Computed values

With r2SCAN, we obtain for the chromium zinc carbide Cr2ZnC (space group P63/mmc, #194) a largest atomic magnetic moment of 1.45 μB, a J_s of 0.00 T, a spin polarization ratio at the Fermi energy (absolute value) of 0.00 % and a ferromagnetic stabilization energy relative to the lowest competing magnetic order of -96 meV per magnetic atom.
Calculations on the iridium molybdenum oxide Ir2MoO7 (space group P21, #4) with r²SCAN+rVV10 (remark: the magnetic order is undecided) yield a largest atomic magnetic moment of 0.13 μB, a J_s of 0.01 T, a spin polarization ratio at the Fermi energy (absolute value) of 5 % and a ferromagnetic stabilization energy relative to the lowest competing magnetic order of 2 meV per magnetic atom.
With r2SCAN, we obtain for the barium gold niobium sulfide BaAu2NbS4 (space group P1, #1) (remark: the magnetic order is undecided) a largest atomic magnetic moment of 0.22 μB, a spin polarization ratio at the Fermi energy (absolute value) of 2 % and a ferromagnetic stabilization energy relative to the lowest competing magnetic order of 0.0 meV per magnetic atom.
Calculations on TlOsO3 (space group R-3) with r²SCAN+rVV10 yield a largest atomic magnetic moment of 1.13 μB, a J_s of 0.00 T and a ferromagnetic stabilization energy relative to the lowest competing magnetic order of -280 meV per magnetic atom.
With r²SCAN+U, we obtain for the iron rhenium oxide FeReO4 (space group P21212, #18) a largest atomic magnetic moment of 3.86 μB, a J_s of 0.00 T, a spin polarization ratio at the Fermi energy (absolute value) of 0.00 % and a ferromagnetic stabilization energy relative to the lowest competing magnetic order of -56.9 meV per magnetic atom.
With r2SCAN, we obtain for the titanium manganese cobalt germanide TiMnCo4Ge2 (space group R-3m, #166) a largest atomic magnetic moment of 3.32 μB, a J_s of 0.86 T, a spin polarization ratio at the Fermi energy (absolute value) of 100 % and a ferromagnetic stabilization energy relative to the lowest competing magnetic order of 26 meV per magnetic atom. In experiments on Co2Mn0.5Ti0.5Ge (alloy, Fm-3m), the saturation moment per atom is 0.85 μB (low temperature compared to Tc, SQUID magnetometry).
Calculations on Ba2VO4 (space group P21/c) with r²SCAN+U (remark: the magnetic order is undecided) yield a largest atomic magnetic moment of 0.69 μB, a J_s of 0.10 T and a ferromagnetic stabilization energy relative to the lowest competing magnetic order of 0.0 meV per magnetic atom.
Calculations on the copper nickel platinum oxide CuNi2PtO5 (space group C2/m, #12) with r²SCAN+U (remark: the magnetic order is undecided) yield a largest atomic magnetic moment of 1.67 μB, a J_s of 0.00 T and a spin polarization ratio at the Fermi energy (absolute value) of 35 %.
With r2SCAN, we obtain for Sr2MnS3 (space group Pmn21) a largest atomic magnetic moment of 4.17 μB, a J_s of 0.00 T and a ferromagnetic stabilization energy relative to the lowest competing magnetic order of -141.1 meV per magnetic atom.
With r²SCAN+U, we obtain for the copper manganese oxide CuMnO2 (space group Pnma, #62) a largest atomic magnetic moment of 3.42 μB, a J_s of 0.00 T and a ferromagnetic stabilization energy relative to the lowest competing magnetic order of -3 meV per magnetic atom. Measurements on CuMnO2 (triclinic, magnetically ordered, P-1) find an ordered moment of 3.05 μB (powder, for Mn, earlier neutron diffraction).
With r2SCAN, we obtain for the calcium antimonide Ca3Sb (space group C2/m, #12) (remark: the magnetic order is undecided) a largest atomic magnetic moment of 0.08 μB, a J_s of 0.01 T and a spin polarization ratio at the Fermi energy (absolute value) of 9 %.
With r2SCAN, we obtain for Cu3SiO3 (space group P1, #1) a largest atomic magnetic moment of 0.60 μB, a J_s of 0.01 T, a spin polarization ratio at the Fermi energy (absolute value) of 12 % and a ferromagnetic stabilization energy relative to the lowest competing magnetic order of -54 meV per magnetic atom.
With r²SCAN+rVV10, we obtain for the niobium molybdenum manganese phosphide NbMoMn3P5 (space group Pnma, #62) a largest atomic magnetic moment of 2.84 μB, a J_s of 0.00 T, a spin polarization ratio at the Fermi energy (absolute value) of 0.00 % and a ferromagnetic stabilization energy relative to the lowest competing magnetic order of -44 meV per magnetic atom.
With r2SCAN, we obtain for InRuO4 (space group I41md) a largest atomic magnetic moment of 1.39 μB, a J_s of 0.00 T and a ferromagnetic stabilization energy relative to the lowest competing magnetic order of -114 meV per magnetic atom.
Calculations on NiMnTe3 (space group R-3) with r²SCAN+rVV10 (remark: the magnetic order is undecided) yield a largest atomic magnetic moment of 3.81 μB, a J_s of 0.34 T, a spin polarization ratio at the Fermi energy (absolute value) of 4 % and a ferromagnetic stabilization energy relative to the lowest competing magnetic order of 1 meV per magnetic atom.
Calculations on Cs4TlAgMn2Cl12 (space group Cmmm) with HSE06 (remark: the magnetic order is undecided) yield a largest atomic magnetic moment of 4.13 μB, a J_s of 0.15 T and a ferromagnetic stabilization energy relative to the lowest competing magnetic order of 28 meV per magnetic atom.
With r2SCAN, we obtain for the Ni-Sn compound Ni8Sn (space group I4/mmm, #139) a largest atomic magnetic moment of 0.66 μB, a J_s of 0.47 T, a spin polarization ratio at the Fermi energy (absolute value) of 60 % and a ferromagnetic stabilization energy relative to the lowest competing magnetic order of 26 meV per magnetic atom.
With r²SCAN+rVV10, we obtain for the zinc iron gold selenide ZnFeAuSe3 (space group Pmn21, #31) (remark: the magnetic order is undecided) a largest atomic magnetic moment of 3.20 μB, a J_s of 0.00 T, a spin polarization ratio at the Fermi energy (absolute value) of 3 % and a ferromagnetic stabilization energy relative to the lowest competing magnetic order of -179.7 meV per magnetic atom.
Calculations on the indium gallium vanadium oxide InGaV2O6 (space group P-3m1, #164) with r²SCAN+U (remark: the magnetic order is undecided) yield a largest atomic magnetic moment of 1.57 μB and a J_s of 0.00 T.
With r²SCAN+U, we obtain for the nickel scandium rhodium oxide NiScRhO5 (space group P21/c, #14) a largest atomic magnetic moment of 1.02 μB, a J_s of 0.00 T and a spin polarization ratio at the Fermi energy (absolute value) of 100 %.
Calculations on the manganese indium gallium arsenide Mn3InGaAs4 (space group P21/m, #11) with r²SCAN+rVV10 (remark: the magnetic order is undecided) yield a largest atomic magnetic moment of 3.67 μB, a J_s of 0.72 T, a spin polarization ratio at the Fermi energy (absolute value) of 8 % and a ferromagnetic stabilization energy relative to the lowest competing magnetic order of 0.0 meV per magnetic atom.
Calculations on the titanium telluride Ti5Te6 (space group C2/c, #15) with r²SCAN+rVV10 (remark: the magnetic order is undecided) yield a largest atomic magnetic moment of 1.10 μB, a J_s of 0.00 T and a spin polarization ratio at the Fermi energy (absolute value) of 0.00 %.
Calculations on the tantalum iron carbide TaFeC (space group P4/mmm, #123) with r2SCAN yield a largest atomic magnetic moment of 2.35 μB, a J_s of 0.00 T, a spin polarization ratio at the Fermi energy (absolute value) of 0.00 % and a ferromagnetic stabilization energy relative to the lowest competing magnetic order of -8 meV per magnetic atom.
Calculations on Sc2Mn5 (space group C2) with r2SCAN (remark: the magnetic order is undecided) yield a largest atomic magnetic moment of 4.05 μB, a J_s of 0.00 T, a spin polarization ratio at the Fermi energy (absolute value) of 0.00 % and a ferromagnetic stabilization energy relative to the lowest competing magnetic order of -223 meV per magnetic atom.
Calculations on the Fe-Pd-Al compound FePd3Al4 (space group Im-3m, #229) with r2SCAN yield a largest atomic magnetic moment of 2.13 μB, a J_s of 0.18 T, a spin polarization ratio at the Fermi energy (absolute value) of 53 % and a ferromagnetic stabilization energy relative to the lowest competing magnetic order of 65 meV per magnetic atom.
Calculations on AgCd2(PO4)2 (space group I4cm, #108) with r2SCAN yield a largest atomic magnetic moment of 0.40 μB, a J_s of 0.00 T and a ferromagnetic stabilization energy relative to the lowest competing magnetic order of -58 meV per magnetic atom.
Calculations on the Sc-Fe-Ga compound ScFeGa3 (space group Pm-3m, #221) with r2SCAN (remark: the magnetic order is undecided) yield a largest atomic magnetic moment of 2.37 μB, a J_s of 0.09 T, a spin polarization ratio at the Fermi energy (absolute value) of 2 % and a ferromagnetic stabilization energy relative to the lowest competing magnetic order of -167 meV per magnetic atom.
Calculations on Fe5Si2S (space group R-3m, #166) with r2SCAN yield a largest atomic magnetic moment of 3.33 μB, a J_s of 0.15 T, a spin polarization ratio at the Fermi energy (absolute value) of 42 % and a ferromagnetic stabilization energy relative to the lowest competing magnetic order of -12 meV per magnetic atom.
Calculations on the Ti-Nb-Mn compound Ti3Nb2Mn5 (space group Amm2, #38) with r2SCAN (remark: the magnetic order is undecided) yield a largest atomic magnetic moment of 2.88 μB, a J_s of 0.20 T and a spin polarization ratio at the Fermi energy (absolute value) of 10 %.
Calculations on Cd2Zn5Fe2S10 (space group P21) with r²SCAN+rVV10 yield a largest atomic magnetic moment of 3.42 μB, a J_s of 0.00 T and a ferromagnetic stabilization energy relative to the lowest competing magnetic order of -463 meV per magnetic atom.
With r2SCAN, we obtain for the manganese ruthenium silicide Mn3RuSi (space group R3m, #160) a largest atomic magnetic moment of 3.52 μB, a J_s of 0.00 T and a spin polarization ratio at the Fermi energy (absolute value) of 0.00 %.
Calculations on the barium magnesium vanadium fluoride BaMgVF6 (space group C2, #5) with r²SCAN+U yield a largest atomic magnetic moment of 2.26 μB, a J_s of 0.00 T and a ferromagnetic stabilization energy relative to the lowest competing magnetic order of -5 meV per magnetic atom.